DFT results

formula	space group	system	theory	remark	result	experimental value
CrMoN2	P3m1	C substituting for N (site 1 of 4), 25% C	GGA-PBE	doubtful	unit cell dimension a 2.790 Å; c lattice constant 10.89 Å; ⟨d_NN⟩ (dopant site, 6-fold coordination) 2.056 Å; relative variation of the volume per atom 0.534 %	-
luzonite-type Ga3InP4	-	-	PBEsol+D3	-	enthalpy of formation -0.3 eV/atom	-
NiFeP4	P2/m	-	DFT-LDA	doubtful: it includes the strain energy of another functional's geometry	enthalpy of formation -0.6 eV/atom	-
In2GaAlS6	R3	neutral In vacancy (site 2 of 2), 30-atom cell, from the pure elements	GGA-PBEsol	-	ΔE_f 4.9 eV	-
CoTi (110)	Pm-3m	16.6 Å slab	PET-OMat-S (machine-learned potential)	-	surface energy γ 1.7 J/m2	-
SnRb2O2 (100)	P2_12_12_1	8.8 Å slab	GGA-PBE	-	ionization potential (IP) 2.6 eV	-
Sn4CaSrBa2O12	I4/mmm	-	DFT-LDA	-	conduction-band effective mass 0.21 m_e	-
W3Ge2Si4	C2/m	-	PET-OMat-S (machine-learned potential)	-	G_H 143.0 GPa; polycrystalline Young's modulus (Hill) 344.6 GPa	-
CsSrBr3	Cm	-	LAK	-	theoretical VBM–CBM gap 4.8 eV	-
YSc2N3	Immm	-	r2SCAN meta-GGA	-	theoretical minimum direct band gap 0.898 eV	-
Sn2Si3GeN8	Pm	neutral Sn interstitial, 28-atom cell, from the pure elements	PET-OMat-S (machine-learned potential)	-	ΔE_f 3.3 eV	-
SnVS2Se2	Pm	free-standing 2D crystal, 1-layer-thick film	PBE+D3(BJ)	-	enthalpy of formation -0.4 eV/atom	-
L10 FeNi (101)	-	6.2 Å slab	revPBE	-	WF 4.7 eV	-
SiO2	P1	neutral O vacancy (site 5 of 8), 24-atom cell	HSE06@PBE	-	theoretical largest energy gap near the Fermi level 6.272 eV; theoretical energy gap between occupied and unoccupied states 6.272 eV	undoped SiO2 (quartz, P3121): band gap = 9.3 eV (single crystal, 298 K, indirect)
A-type Lu2O3	-	-	GGA-PBEsol	-	unit cell dimension a 3.560 Å; c lattice constant 5.716 Å; mass density 10.53 g/cc; average nearest-neighbor distance 2.213 Å; minimum interatomic distance 2.141 Å	Lu2O3 (Ia-3): density = 9.4 g/cm³ (powder)
WMoSTe3	P3m1	neutral Te vacancy (site 1 of 3), 24-atom cell, from the pure elements	GGA-PBE	doubtful: it includes the strain energy of another functional's geometry	ΔE_f 1.9 eV	-
rock salt VC	Fm-3m	substitutional molybdenum impurity at the vanadium site, 1 out of 16	r2SCAN meta-GGA	-	electronic DOS in a window of about ±0.4 eV centered on the Fermi energy 0.539 states/eV per atom	-
MgO	-	slab model of the (001) surface, ~8 Å thick	DFT-LDA	-	CBM depth below vacuum 1.8 eV	-
Ga2Al3As4Sb	R3m	(11-20) surface, 4.1 Å film	GGA-PBEsol	-	CBM depth below vacuum 3.8 eV	-
GaAl4Sb5	R3m	(11-20) surface, 4.4 Å film	GGA-PBE	-	average nearest-neighbor distance 2.644 Å; film thickness t from the outermost nuclear positions 2.789 Å; minimum interatomic distance 2.642 Å	-
alpha-GeSe	Pnma	sheet, 2 layers	rev-vdW-DF2	-	ionization potential (IP) 4.7 eV	GeSe (orthorhombic (GeS-type, Pnma)): ionisation energy = 5.47 eV (photoemission)
Ga3PAsSb (11-20)	P3m1	4.1 Å slab	GGA-PBEsol	-	ionization potential (IP) 5.2 eV	-
Mg2SnS3	Immm	(010) surface, 11.0 Å film	GGA-PBE	-	ionization potential (IP) 4.7 eV	-
In6SbAs5	P31m	-	MACE-MPA-0 (machine-learned potential)	-	G_H 20.47 GPa; polycrystalline Young's modulus (Hill) 53.91 GPa; maximum phonon frequency at Γ (simulation cell) 211.5 cm⁻¹; energy of mixing ΔE_mix (reference states: InSb and InAs, both in space group P63mc) 6.407 meV per atom	-
Zr4CN3	C2/m	-	r2SCAN meta-GGA	doubtful: the average over energy may be far from the value at the Fermi level itself, and can even change the other way	electronic DOS in a window of about ±0.4 eV centered on the Fermi energy 0.256 states/eV per atom	-
B20 CrSi (001)	-	4.5 Å slab	DFT-LDA	doubtful	electronic DOS in a window of about ±0.2 eV centered on the Fermi energy 0.570 states/eV per atom	-
Al2GaSb3	-	slab model of the (11-20) surface, approx. thickness: 9 Å, orientation: {110} (parent cubic basis), substitution: Bi for outermost Sb	PBE+D3(BJ)	-	CBM depth below vacuum 3.6 eV	-
ZrLuSb (100)	I4/mmm	8.5 Å slab	GGA-PBE	-	WF 3.7 eV	-
Nb3ZrC4	R-3m	substitutional hafnium impurity at the zirconium site, 1 out of 4	r2SCAN meta-GGA	-	substitution energy E_sub -0.1 eV	-
Al2In3P4Sb (010)	Cm	6.2 Å slab	PET-OMat-S+D3(BJ) (machine-learned potential)	-	surface energy γ 0.8 J/m2	-
Ru2CoCu	Pmmm	(110) surface, 6.3 Å film	PW91	doubtful	theoretical VBM–CBM gap 0.0 eV	-
Pb2CdCs3F9	P-3m1	-	GGA-PBEsol	-	conduction-band effective mass 0.67 m_e	-